Simulation summary

CGe2Si2Sn in #119; rev-vdW-DF2 (remark: doubtful: it includes the strain energy of another functional's geometry); E_f 0.43 eV atom⁻¹
beta-Si3N4 in P63/m; AM05; E_f -1.15 eV atom⁻¹ [experiment: formation enthalpy -828 kJ/mol (powder, 298.15 K, fluorine combustion calorimetry)]
Cl2MoP2W in #187; PBE+D3(BJ); E_f -0.14 eV atom⁻¹
In2Al2As3Sb in Pm; DFT-PBEsol; E_f -0.23 eV atom⁻¹